DFT results

1. rock-salt LaS (Fm-3m): r²SCAN+D4 (remark: the same as its TO mode, since it is a metal in this method) LO phonon frequency at Γ 262 cm^-1
2. delafossite LaCuO2: SCAN cell volume per atom 18 Å³ per atom; vs experiment: volume 18.10 Å³/atom (diffraction)
3. baryte (barium sulfate): r²SCAN+D3 (remark: of the electrons alone, at long wavelengths) real part of the refractive index 1.66, birefringence magnitude 0.0152; vs experiment: refractive index 1.636 (barite), size of the birefringence 0.012 (barytes, at 589 nm, gamma minus alpha)
4. α-NiS (P63/mmc): DFT (LDA) C33 268 GPa, C44 12.3 GPa, C66 28.1 GPa
5. cubic Laves phase MgCu2: LAK cell volume per atom 15 Å³ per atom; vs experiment: volume 14.42 Å³/atom (diffraction)
6. CaWO4 (I41/a): HSE06+D3 C33 137 GPa, C44 34.1 GPa, C66 41.6 GPa; vs experiment: C33 128 GPa (single crystal, 293 K), C44 33.7 GPa (scheelite, single crystal, 298 K), C66 44.9 GPa (single crystal, 293 K)
7. K2EuSiSe5 (P2_1/c): r²SCANh local spin moment on Eu 6.92 μ_B
8. zinc-blende ZnS: vdW-DF3-opt2 bulk modulus B 74 GPa; vs experiment: bulk modulus 77.1 GPa (sphalerite, 298 K, adiabatic, from single-crystal constants)